Simulation summary

(NO)(SO₃F) [R3m]
functional: the Bethe-Salpeter equation for an X-ray absorption spectrum (on r²SCAN's bands)
BSE absorption cross-section at the first N K-edge peak: 16.83 Mb

CsAu [Fm-3m]
functional: r2SCAN meta-GGA
ε∞ (r2SCAN): 3.73

intermetallic Au₂In₃ [P3̄m1]
functional: r2SCAN meta-GGA
net magnetization: 0.00 Bohr magnetons per atom

ordered MoGe₀.₇₅Si₀.₂₅ [R3]
functional: r2SCAN meta-GGA
calculated density: 8.65 g cm⁻³
decomposition energy ΔEd (compound minus competing phases): 101 meV atom⁻¹
cohesion energy: 4.99 eV per atom
Fermi-level density of states: 0.66 per eV per atom

KSnAsTe(110) surface [P4/mbm]
functional: r²SCAN+rVV10
E_surf: 0.32 J/m2

Zr₆CCl₁₂ [R3̄]
functional: r2SCAN meta-GGA
V/N: 23.3 A^3/atom

intermetallic LiMg₂Bi₂ [C2/m]
functional: r²SCAN+rVV10
calculated density: 5.83 g cm⁻³
decomposition energy ΔEd (compound minus competing phases): 95 meV atom⁻¹
cohesion energy: 2.39 eV per atom
Fermi-level density of states: 0.12 per eV per atom

intermetallic CsSrBi [P4/nmm], temperature: 300, mass of: Cs, mass: 39.1
functional: Boltzmann equation in r²SCAN, with Cs's mass set to 39.1
orientation-averaged phonon thermal conductivity at 300 K from the Boltzmann transport equation using r²SCAN and a modified mass for one element: 0.94 W/(m K)
largest principal value of the r2SCAN BTE lattice thermal conductivity tensor at 300 K with the mass of one element artificially altered: 1.13 W/(m K)
κ_lat along the lowest-conductivity axis (T = 300 K, BTE, r²SCAN, mass of one atomic species changed): 0.56 W/(m K)
lattice thermal conductivity anisotropy κ_max/κ_min at 300 K with one element's mass changed (BTE, r2SCAN): 2.02
isotopically pure average lattice thermal conductivity at 300 K (r2SCAN, BTE, one element's mass changed): 0.94 W/(m K)
mean relative phonon linewidth at 300 K (BTE, r2SCAN, one element's mass changed): 4.06 %

BaGa₂Si₂As₂ [R3̄m]
functional: r²SCAN+rVV10
formation energy from the elements: -0.51 eV per atom

yttrium scandium titanium boride (YScTi₂B₈) [P6/mmm]
functional: r2SCAN meta-GGA
V/N: 9.7 A^3/atom

B₂P₂O₇F₂ [P3̄]
functional: r2SCAN meta-GGA
B0: 31 GPa

coesite (SiO₂)
functional: GGA-PBEsol
shear modulus: 56 GPa
E: 140 GPa
experiment: shear modulus 60.2 GPa (polycrystal), Young's modulus 157.06 GPa (coesite, 298 K, isotropic aggregate average from single-crystal elastic constants)

monoclinic ZrMo₂O₈(221̄) surface [C2/c]
functional: r2SCAN meta-GGA
remark: perhaps lowered by a distortion
E_surf: 0.64 J/m2

bismuth titanium oxide (Bi₄Ti₃O₁₂) [R3̄]
functional: r²SCAN+U
V/N: 12.1 A^3/atom
experiment: Bi4Ti3O12 (Fmmm): volume 12.97 Å³/atom (diffraction)

AlTaSiO₆ [P4₂nm]
functional: HSE06 hybrid DFT
calculated min. direct gap: 4.16 eV
calculated density: 6.52 g cm⁻³
decomposition energy ΔEd (compound minus competing phases): 125 meV atom⁻¹

tungsten oxide (WO₂) [P6₃/mmc]
functional: HSE06 hybrid DFT
calculated E_gap: 1.68 eV

Na4Tl4Al6Si6O24BrF [P2]
functional: r2SCAN meta-GGA
net magnetization: 0.00 Bohr magnetons per atom

nickel phosphide (NiP₃) [Im3̄], spin-orbit: if heavy
functional: r2SCAN meta-GGA
ρph(300 K) along the best-conducting direction (r2SCAN, SOC-corrected where applicable): 65.44 uOhm cm
resistivity anisotropy ρ_max/ρ_min (r2SCAN, with any spin-orbit correction): 1.00
ρph(77 K) from Ziman's resistivity formula: 4.01 uOhm cm
relative increase in electron-phonon resistivity with temperature at 300 K in r²SCAN (spin-orbit correction included, if any): 0.446 % per K
Drude momentum relaxation time of electrons at 300 K in r2SCAN, with any spin-orbit coupling correction included: 10.1 fs
plasma frequency (r2SCAN, with any SOC correction): 2.72 eV

fergusonite YNbO4 [C2/c]
functional: r²SCAN+rVV10
calculated density: 5.58 g cm⁻³
decomposition energy ΔEd (compound minus competing phases): -118 meV atom⁻¹
cohesion energy: 7.27 eV per atom
experiment: density 5.52 g/cm³

sodium strontium silicide (NaSr₃Si₄) [Pmm2]
functional: r²SCAN, from the optical spectrum
Drude plasma frequency: 2.22 eV

actinium platinum arsenide (AcPtAs) [P2₁3]
functional: r2SCAN meta-GGA
V/N: 25.0 A^3/atom

intermetallic CaLa₅ [P3̄m1]
functional: r2SCAN meta-GGA
calculated E_gap: 0.00 eV

Ti2GaB2 [P-6m2]
functional: r2SCAN meta-GGA
shear modulus: 139 GPa
E: 327 GPa

strontium indium iridium oxide (Sr₂InIrO₆) [C2/m]
functional: HSE06 hybrid DFT
calculated E_gap: 1.39 eV

Cs₉Sc(BO₃)₄ [C2]
functional: r2SCAN meta-GGA
V/N: 22.9 A^3/atom

intermetallic Li₂BaIr [Cmcm]
functional: optB86b-vdW
V/N: 22.5 A^3/atom

ordered Ga₀.₂₅Al₀.₇₅As [P4̄3m]
functional: strained cells' levels (r²SCAN, without spin-orbit coupling)
hole deformation potential: 1.9 eV

strontium lanthanum oxide (Sr₂₁La₆O₂₆) [I4/mmm]
functional: r2SCAN meta-GGA
shear modulus: 57 GPa
E: 142 GPa

SnP₂O₇ [P2₁/c]
functional: a calculation of effective masses (r²SCAN on HSE06's structure, without spin-orbit coupling)
abs(Ec↑ − Ec↓): 0.00 eV
CB to CB+1 separation ΔE at the CBM k-point: 0.67 eV
minimum splitting between the top two valence bands near the VBM: 0.00 eV
mh* along the lightest direction: 3.30 m_0
hole effective mass in the heaviest direction: 39.87 m_0
splitting between the spin-up and spin-down valence band maxima: 0.00 eV

silver tin telluride (Ag₂SnTe₃) [Cmc2₁]
functional: r²SCAN+rVV10
shear modulus: 12 GPa
E: 33 GPa

barium oxide (Ba₁₃O₁₂) [Immm]
functional: r²SCAN, from the optical spectrum
Drude plasma frequency: 1.81 eV

ZrNbO₃N [P2₁/c]
functional: HSE06 hybrid DFT
V/N: 10.7 A^3/atom